Pb2HgO2Cl2 (C2/m, no. 12), (010) slab, 5.8-Å-thick slab by PBEsol -> theoretical band gap Eg 2.4 eV
Ta4Ga2C (Pbam, no. 55), (100) slab, 10.8-Å-thick slab by HSE06 -> theoretical band gap Eg 0.0 eV
ZrTa2NbN4 (P4mm, no. 99), (110) slab, 4.4-Å-thick slab by PBEsol -> theoretical band gap Eg 0.0 eV
Hf2V3Fe (P63/mmc), (10-10) surface, 4.4 Å film by HSEsol -> theoretical band gap Eg 0.0 eV
Fe2MnGeN (I4/mcm), (100) surface, 7.7 Å film by HSE06 (remark: not the ground state) -> theoretical band gap Eg 0.0 eV
W2RuNi, film, in (100) orientation,, approximately 8 Å in thickness, {110}-oriented with respect to the parent tetragonal axes by HISS -> theoretical band gap Eg 0.0 eV
NiSi (nickel monosilicide), film, in (001) orientation,, ~11 Å thick, outermost Ni replaced by Pt by optB88-vdW -> theoretical band gap Eg 0.0 eV
Ag2TlAsS4 (I222, no. 23), (010) slab, 6.8-Å-thick slab by HISS -> theoretical band gap Eg 2.9 eV
Lu3ScIn2F14 (Imm2, no. 44) by r2SCAN -> theoretical band gap Eg 4.3 eV
NiTaO4 (I41md), (110) surface, 9.3 Å film by r2SCAN -> theoretical band gap Eg 0.5 eV
Ti2Co3NiAl10 (Amm2, no. 38) by rVV10 -> theoretical band gap Eg 0.0 eV
Al3GaO4 (C2) by HSE06 -> theoretical band gap Eg 3.3 eV
HfZrTaSe6 (R3) by r2SCAN+D3(BJ) -> theoretical band gap Eg 0.0 eV
Co4Ga3Ge (P4/mmm, no. 123), (110) slab, 4.0-Å-thick slab by HSE12 -> theoretical band gap Eg 0.0 eV
Ti3GeC (Cmcm), (110) surface, 9.1 Å film by HSE06 -> theoretical band gap Eg 0.0 eV
Mn3Rh (Pm-3m, no. 221), (111) slab, 8.2-Å-thick slab by HSE06 -> theoretical band gap Eg 0.0 eV
SrPdSi3 (I4mm, no. 107), (100) slab, 10.7-Å-thick slab by HSE06 -> theoretical band gap Eg 0.0 eV
delafossite CuGaO2 (R-3m), (10-10) surface, 5.1 Å film by HSE06 (remark: doubtful: the gap is so narrow that the bands may be crossed or inverted) -> theoretical band gap Eg 0.1 eV; vs lab value: bulk CuGaO2 (R-3m): band gap 2.55 eV (powder, optical absorption)
LaRu2B2 (Fddd, no. 70), (010) slab, 4.5-Å-thick slab by HSE03 -> theoretical band gap Eg 0.0 eV
Au6AgIn2 (P42/mnm), (100) surface, 17.8 Å film by vdW-DF-cx -> theoretical band gap Eg 0.0 eV
GaAl2PAs2 (Immm, no. 71) by r2SCAN+D4 -> theoretical band gap Eg 0.0 eV
Nb4Au (C2/m, no. 12), (100) slab, 20.2-Å-thick slab by HSE06 -> theoretical band gap Eg 0.0 eV
ZrSiTe (zirconium silicon telluride) (P4/nmm, no. 129) by rev-vdW-DF2 -> theoretical band gap Eg 0.0 eV
Y3Ni2Zn (P4/mmm, no. 123), (101) slab, 9.7-Å-thick slab by PBEsol -> theoretical band gap Eg 0.0 eV
In2Te5 (diindium pentatelluride) (C2/m, no. 12) by r2SCAN0 -> theoretical band gap Eg 1.9 eV
ordered Hf0.6Ti0.4SSe (Cm, no. 8), atomically thin sheet, 1L nanosheet by HSE06+D3(BJ) -> theoretical band gap Eg 0.9 eV
La2AuGe (P4/mmm, no. 123) by PBEsol -> theoretical band gap Eg 0.0 eV
Mg3LaY2Ir3 (Amm2), (010) surface, 12.5 Å film by HSE06 -> theoretical band gap Eg 0.0 eV
La5Ag3 (P4/mmm, no. 123) by HSE06 -> theoretical band gap Eg 0.0 eV
NbVMo3 (Cmcm, no. 63), (110) slab, 8.5-Å-thick slab by PBEsol -> theoretical band gap Eg 0.0 eV
Fe8Si (I4/mmm, no. 139) by PBEsol+DMFT -> theoretical band gap Eg 0.0 eV
CaZn3Ga (I4mm, no. 107), (100) slab, 8.3-Å-thick slab by HISS -> theoretical band gap Eg 0.0 eV